r2SCAN run on Cs₄BaSrTh₂O₈ in C2/m finished: calculated band gap = 2.63 eV
GW (G0W0 from r²SCAN) run on YZnAsO in R3̄m, start: r²SCAN finished: calculated band gap = 1.68 eV; vs experimental value: YZnAsO (P4/nmm): band gap = 1.9 eV (optical)
HSE06 run on LuInSe₂ in R3̄m finished: calculated band gap = 0.91 eV
HSE06 run on orthorhombic SiP in Cmc2₁ finished: calculated band gap = 1.85 eV; vs experimental value: band gap = 1.71 eV